Computed values

1. tetragonal terbium phosphate: PBEsol, Reuss's bound at 300 K, on the crystal relaxed again in that bulk modulus 139 GPa
2. SrIn₂As₂ (P6₃/mmc): HSEsol bulk modulus 54 GPa
3. γ-copper(I) iodide: MS2 bulk modulus 44 GPa [lab value: bulk modulus = 36.6 GPa (powder, high-pressure neutron diffraction)]
4. LiIn (Fd-3m): vdW-DF3-opt2 bulk modulus 35 GPa [lab value: bulk modulus = 39 GPa (NaTl type)]
5. rhombohedral LaAlO3 (R-3c): optB88-vdW bulk modulus 192 GPa [lab value: bulk modulus = 190 GPa]
6. cubic Laves phase ZrMo₂: r2SCAN+D3 bulk modulus 201 GPa [lab value: bulk modulus = 200.4 GPa (longitudinal and transverse sound velocities)]
7. sillenite Bi₁₂GeO₂₀: MS2 bulk modulus 61 GPa [lab value: bulk modulus = 63 GPa (powder, synchrotron X-ray diffraction under pressure)]
8. geikielite (magnesium titanate): rev-vdW-DF2 bulk modulus 168 GPa [lab value: bulk modulus = 161 GPa (single crystal, high-pressure single-crystal X-ray diffraction)]
9. CoF2 (P42/mnm): optB88-vdW bulk modulus 111 GPa [lab value: bulk modulus = 104 GPa (at room temperature, by x-ray diffraction under pressure)]
10. calcium hexaboride (CaB₆) (Pm3̄m): r2SCAN0 bulk modulus 159 GPa [lab value: bulk modulus = 170 GPa (powder, synchrotron XRD in a diamond anvil cell at room temperature)]
11. brownmillerite Sr₂Co₂O₅ (Ima2): LAK bulk modulus 103 GPa
12. Co2SiO4 (Pnma): LDA bulk modulus 168 GPa [lab value: bulk modulus = 148.2 GPa (ultrasonic resonance)]
13. beta-lithium gallate: B3LYP bulk modulus 91 GPa
14. thenardite-type cadmium orthosilicate: BEEF-vdW, Reuss's bound, as under hydrostatic pressure bulk modulus 100 GPa [lab value: bulk modulus = 119.5 GPa (thenardite structure, high-pressure structure refinement)]
15. xenotime thulium phosphate: PET-OMat, Reuss's bound at 300 K, on a structure that the potential relaxed and DFT didn't bulk modulus 134 GPa [lab value: bulk modulus = 144 GPa (zircon, 300 K, high-pressure XRD)]
16. AgAuTe4 (P2/c): MS2, Reuss's bound, as under hydrostatic pressure bulk modulus 30 GPa [lab value: bulk modulus = 41.1 GPa (low-pressure monoclinic P2/c, single crystal, 300 K, high-pressure XRD)]